{"formula": "VAg3Te4", "sg": "P-43m", "xc": "PBEsol+DMFT", "max. long-lived d moment (PM state) [Bohr magnetons]": 0.200, "maximum instantaneous local moment of a d shell [Bohr magnetons]": 1.827}
{"formula": "AlCd4Hf5", "sg": "P4/mmm", "case": "+1.5% (001) biaxial strain", "xc": "HISS", "remark": "doubtful", "energy difference ΔE with respect to the unstrained lattice [meV per atom]": 1.855}
{"formula": "Al4Co5Mn", "sg": "P4/mmm", "case": "under an applied pressure of 5 GPa", "xc": "DFT (PBEsol)", "reflectance R at λ = 589 nm [%]": 54.47, "real part of the complex refractive index at 589 nm": 3.145, "extinction coefficient k at 589 nm": 3.232, "real part of the complex refractive index at 193 nm": 2.078, "extinction coefficient k at 193 nm": 2.017}
{"formula": "RbZn4P3", "sg": "R-3m", "case": "on the lattice of KZn4P3", "xc": "DFT (PBEsol)", "shear modulus (VRH average) [GPa]": 36.97, "polycrystalline Young's modulus (Hill) [GPa]": 93.12, "second-order elastic constant C11 [GPa]": 133.8, "second-order elastic constant C12 [GPa]": 45.89, "second-order elastic constant C13 [GPa]": 32.06}
{"formula": "Ti4Mn3Fe", "sg": "I4/mmm", "case": "I4/mmm order with 50% unlike pairs", "xc": "mBEEF", "remark": "doubtful: it includes the strain energy of another functional's geometry", "energy difference ΔE with respect to the P4/mmm ordered configuration [meV per atom]": -1.282}
{"formula": "In3Rh", "sg": "P42/mnm", "case": "under an applied pressure of 2 GPa", "xc": "DFT-LDA", "density of electronic states g(E) within roughly 0.4 eV on either side of the Fermi level [states/eV per atom]": 0.332}
{"formula": "Ni9Pt2Co", "sg": "P4/mmm", "xc": "r2SCAN meta-GGA", "atomic volume [Å^3/atom]": 11.5}
{"formula": "Sn2H2Cl4", "sg": "P21/c", "xc": "rVV10", "hole eff. mass (directional harmonic avg.) [m0]": 1.809}
{"formula": "ordered Sn3Te0.5Se0.5", "sg": "Pmm2", "case": "+1.6% (010) biaxial strain", "xc": "HSE06 hybrid DFT", "remark": "doubtful", "density of electronic states g(E) within roughly 0.4 eV on either side of the Fermi level [states/eV per atom]": 0.379}
{"formula": "TiNbCo5Pt", "sg": "Pmm2", "xc": "r2SCAN meta-GGA", "bulk elastic modulus [GPa]": 252}
{"formula": "Rb2K2MgP2", "sg": "R-3m", "case": "on the lattice of Rb2K2CdP2", "xc": "HSE06 hybrid DFT", "calculated Eg (direct) [eV]": 1.319}
{"formula": "SnSTe", "sg": "R-3m", "xc": "DFT-LDA", "density of electronic states g(E) within roughly 0.2 eV on either side of the Fermi level [states/eV per atom]": 0.404, "total-energy difference E − E_P2/m [meV per atom]": 29.71}
{"formula": "PdTa4", "sg": "I4/m", "case": "under an applied pressure of 5 GPa", "xc": "r2SCAN meta-GGA", "(V − V0)/V0 [%]": -2.288}
{"formula": "thiourea (CH4N2S)", "sg": "P21/c", "case": "under an applied pressure of 4 GPa", "xc": "rVV10", "remark": "doubtful", "electron effective mass [m0]": 1.42}
{"formula": "TaPtS4", "sg": "P2/m", "case": "at 2 GPa", "xc": "vdW-DF-cx", "density of electronic states g(E) within roughly 0.2 eV on either side of the Fermi level [states/eV per atom]": 0.542}
{"formula": "rock-salt magnesium telluride", "xc": "DFT-LDA", "median energy of optical excitations [eV]": 4.278}
{"formula": "Ge3Sn4C3", "sg": "R3m", "case": "under an applied pressure of 5 GPa", "xc": "DFT (PBEsol)", "atomic volume [Å^3/atom]": 17.8}
{"formula": "PdCo", "sg": "Pmma", "case": "+3% (001) biaxial strain", "lab value": "unstrained PdCo (alloy, Fm-3m): saturation moment per atom = 1.165 μB (magnetic induction)", "xc": "vdW-DF", "magnetization M [Bohr magnetons per atom]": 1.11}
{"formula": "VNbB2", "sg": "P21/m", "case": "P21/m ordered phase, 60% dissimilar pairs", "xc": "MS-PBEl", "remark": "doubtful: it includes the strain energy of another functional's geometry", "energy difference ΔE with respect to the Amm2 ordered configuration [meV per atom]": 21.06}
{"formula": "Ga2Hf4GeC", "sg": "P-3m1", "xc": "SevenNet-l3i5 (machine-learned potential)", "shear modulus (VRH average) [GPa]": 38.44, "polycrystalline Young's modulus (Hill) [GPa]": 104.1, "second-order elastic constant C11 [GPa]": 159.1, "second-order elastic constant C12 [GPa]": 94.83, "second-order elastic constant C13 [GPa]": 101.0, "second-order elastic constant C33 [GPa]": 155.1}
{"formula": "BiAg6Au2", "sg": "Immm", "case": "under an applied pressure of 6 GPa", "xc": "r2SCAN meta-GGA", "atomic volume [Å^3/atom]": 17.8}
{"formula": "Bi2Au2AgK2Fr", "sg": "C2/m", "xc": "TASK", "electron effective mass [m0]": 0.26}
{"formula": "cubic calcium metasilicate perovskite", "sg": "Pm-3m", "case": "-1.5% (001) biaxial strain", "xc": "HSE06 hybrid DFT", "calculated bandgap [eV]": 6.04}
{"formula": "C14H10N4O4", "sg": "P-1", "case": "under an applied pressure of 2 GPa", "xc": "HSE06+D3", "calculated bandgap [eV]": 4.16}
{"formula": "Y2Mg", "sg": "I4/mmm", "case": "under biaxial strain of +2.25% in the (100) plane, other dimensions fixed", "xc": "r2SCAN+SOC", "density of electronic states g(E) within roughly 0.2 eV on either side of the Fermi level [states/eV per atom]": 1.354, "average vF [10⁵ m/s]": 2.196, "energy difference ΔE with respect to the unstrained lattice [meV per atom]": 8.392, "average of the two in-plane principal stresses (tension taken as positive) [GPa]": 1.888}
{"formula": "Ti2VAu", "sg": "Ama2", "xc": "DFT (PBEsol)", "remark": "without LO-TO splitting", "maximum zone-center phonon frequency (no LO-TO splitting) [cm-1]": 346}
{"formula": "IrRbSbO6", "sg": "P312", "xc": "OFR2", "magnetization M [Bohr magnetons per atom]": 0.30}
{"formula": "IrBaRb2O4", "sg": "P-4m2", "xc": "r2SCAN meta-GGA", "remark": "doubtful", "hole eff. mass (directional harmonic avg.) [m0]": 4.729}
{"formula": "PbCa2Ba", "sg": "Cmcm", "xc": "HSE06 hybrid DFT", "bulk elastic modulus [GPa]": 22}
{"formula": "chalcopyrite silver aluminium sulfide", "sg": "I-42d", "lab value": "volume = 20.80 Å³/atom (diffraction)", "xc": "PET-OMat-S+D3(BJ) (machine-learned potential)", "atomic volume [Å^3/atom]": 20.8}
{"formula": "Fe3MoB4", "sg": "Pm", "xc": "PET-OMat-S (machine-learned potential)", "shear modulus (VRH average) [GPa]": 137.3, "polycrystalline Young's modulus (Hill) [GPa]": 345.3, "Poisson's ratio (Hill)": 0.257, "longitudinal wave speed cL in a polycrystal [km s⁻¹]": 7.596, "transverse wave speed cT in a polycrystalline solid [km s⁻¹]": 4.341, "Debye temperature from elastic wave velocities [K]": 697.3}
{"formula": "In3AuAl3Ge2", "sg": "P-62m", "case": "-1.2% biaxial strain in the (10-10) plane", "xc": "r2SCAN meta-GGA", "remark": "doubtful", "density of electronic states g(E) within roughly 0.2 eV on either side of the Fermi level [states/eV per atom]": 0.317}